DFT results

formula & symmetry & experimental value & theory & remark & result \\
\hline
barium metatantalate (BaTa$_2$O$_6$) & Pmma & - & HSE06 & - & electronic permittivity 4.32; refractive index 2.08; birefringence 0.189; reflectance below the gap 0.123; electronic polarisability 15.9 Å³ per formula unit \\
Cu$_2$Ti$_3$O$_8$ & C2/m & - & r²SCAN and HSE06 & - & electronic permittivity 5.06; ionic permittivity 33.4; refractive index 2.25; birefringence 0.274; reflectance below the gap 0.148; electronic polarisability 19.4 Å³ per formula unit \\
SrFeSn(PO$_4$)$_3$ & R$\bar{3}$ & - & r²SCAN+U and HSE06 & - & electronic permittivity 2.87; ionic permittivity 7.45; refractive index 1.70; birefringence 0.023; reflectance below the gap 0.067; electronic polarisability 21.7 Å³ per formula unit \\
Na$_2$PdSe$_2$ & Cmc2$_1$ & - & r²SCAN & - & electronic permittivity 7.27; ionic permittivity 5.20; refractive index 2.70; birefringence 1.061; reflectance below the gap 0.211; electronic polarisability 18.2 Å³ per formula unit \\
Mg$_4$MnO$_5$ & C2/m & - & r²SCAN+U and HSE06 & - & electronic permittivity 3.28; ionic permittivity 8.37; refractive index 1.81; birefringence 0.006; reflectance below the gap 0.083; electronic polarisability 9.94 Å³ per formula unit \\
NaPb$_2$IO$_6$ & P2$_1$/c & - & r²SCAN & - & electronic permittivity 4.49; ionic permittivity 33.1; refractive index 2.12; birefringence 0.086; reflectance below the gap 0.129; electronic polarisability 18.1 Å³ per formula unit \\
Sn$_2$MoO$_6$ & P321 & - & r²SCAN+U and PBEsol+U & has imaginary modes & electronic permittivity 5.53; refractive index 2.35; birefringence 0.199; reflectance below the gap 0.163; electronic polarisability 15.2 Å³ per formula unit; highest polar longitudinal frequency 724 cm-1 \\
Ni$_2$NbBO$_6$ & Pnma & - & r²SCAN+U and HSE06 & - & electronic permittivity 4.31; ionic permittivity 7.45; refractive index 2.08; birefringence 0.073; reflectance below the gap 0.122; electronic polarisability 12.3 Å³ per formula unit \\
terbium oxysulfide (Tb$_2$O$_2$S) & P$\bar{3}$m1 & - & r²SCAN & - & electronic permittivity 4.80; ionic permittivity 8.24; refractive index 2.19; birefringence 0.008; reflectance below the gap 0.139; electronic polarisability 11.1 Å³ per formula unit \\
cubic zinc fluorozirconate & - & - & r²SCAN & has imaginary modes & electronic permittivity 2.11; refractive index 1.45; birefringence 0.000; reflectance below the gap 0.034; electronic polarisability 8.41 Å³ per formula unit; highest polar longitudinal frequency 645 cm-1 \\
TlInS2 & R-3m & TlInS2 (C2/c): electronic permittivity = 6.55 (in the basal plane, 300 K, Wemple-DiDomenico fit to the visible and near-infrared index), refractive index = 2.56 (in the basal plane, 300 K, Wemple-DiDomenico fit to the index from reflection and transmission) & HSE06 & - & electronic permittivity 8.33; refractive index 2.89; birefringence 0.341; reflectance below the gap 0.235; electronic polarisability 16.4 Å³ per formula unit \\
Y$_3$RhO$_6$ & R$\bar{3}$ & - & HSE06 & - & electronic permittivity 4.18; refractive index 2.04; birefringence 0.062; reflectance below the gap 0.118; electronic polarisability 16.8 Å³ per formula unit \\
Ga$_3$AlP$_4$ & I$\bar{4}$2m & - & HSE06 & - & electronic permittivity 8.46; refractive index 2.91; birefringence 0.000; reflectance below the gap 0.238; electronic polarisability 27.7 Å³ per formula unit \\
MnIn2TiO6 & R3 & - & HSE06 & - & electronic permittivity 4.63; refractive index 2.15; birefringence 0.081; reflectance below the gap 0.133; electronic polarisability 15.5 Å³ per formula unit \\
CuMgMn$_3$O$_8$ & Cm & - & HSE06 & - & electronic permittivity 5.16; refractive index 2.27; birefringence 0.377; reflectance below the gap 0.151; electronic polarisability 19.4 Å³ per formula unit \\
Sr$_2$AgZnF$_8$ & P$\bar{1}$ & - & HSE06 & - & electronic permittivity 2.33; refractive index 1.53; birefringence 0.129; reflectance below the gap 0.044; electronic polarisability 13.2 Å³ per formula unit \\
MgCdZn$_2$S$_4$ & I$\bar{4}$2m & - & HSE06 & - & electronic permittivity 4.76; refractive index 2.18; birefringence 0.002; reflectance below the gap 0.138; electronic polarisability 23.0 Å³ per formula unit \\
Sr4OF6 & P42/nmc & - & HSE06 & - & electronic permittivity 2.22; refractive index 1.49; birefringence 0.008; reflectance below the gap 0.039; electronic polarisability 13.3 Å³ per formula unit \\
Mg$_2$Al$_2$S$_5$ & P$\bar{3}$m1 & - & HSE06 & - & electronic permittivity 4.55; refractive index 2.13; birefringence 0.049; reflectance below the gap 0.131; electronic polarisability 23.1 Å³ per formula unit \\
Sr2BiScO6 & P21/c & - & r²SCAN & - & electronic permittivity 4.42; ionic permittivity 16.2; refractive index 2.10; birefringence 0.009; reflectance below the gap 0.126; electronic polarisability 17.6 Å³ per formula unit \\
MnW$_3$(PO$_4$)$_6$ & R3 & - & r²SCAN+U and HSE06 & has imaginary modes & electronic permittivity 3.63; refractive index 1.90; birefringence 0.008; reflectance below the gap 0.097; electronic polarisability 52.4 Å³ per formula unit; highest polar longitudinal frequency 1276 cm-1 \\
Ca$_{11}$Si$_4$O$_{18}$S & I4/mmm & Ca11Si4O18S (jasmundite, I-4m2): refractive index = 1.75 (at 589 nm) & HSE06 & - & electronic permittivity 3.00; refractive index 1.73; birefringence 0.011; reflectance below the gap 0.072; electronic polarisability 45.8 Å³ per formula unit \\
HfTeO5 & C2/c & - & r²SCAN & - & electronic permittivity 4.12; ionic permittivity 11.4; refractive index 2.03; birefringence 0.143; reflectance below the gap 0.115; electronic polarisability 10.6 Å³ per formula unit \\
Sr$_2$Ni(SeO$_3$)$_3$ & P$\bar{1}$ & - & HSE06 & - & electronic permittivity 3.14; refractive index 1.77; birefringence 0.034; reflectance below the gap 0.078; electronic polarisability 22.4 Å³ per formula unit \\